First-principles data

Q: What does BEEF-vdW give for NiCr (Pmma)?
A: The cell volume per atom is 11.2 A^3/atom.

Task: estimate the DFT-r2SCAN result for ZnPbF6 (R-3, No. 148).
Answer: cell volume per atom 13.8 A^3/atom
In experiments on ZnPbF6 (R-3), the volume is 13.86 Å³/atom (diffraction).

Task: estimate the optPBE-vdW result for Zn2SSe (R3m, No. 160).
Answer: cell volume per atom 22.1 A^3/atom

Q: What does DFT-r2SCAN give for Ba2OsH6 (Fm-3m, No. 225)?
A: The cell volume per atom is 14.5 A^3/atom.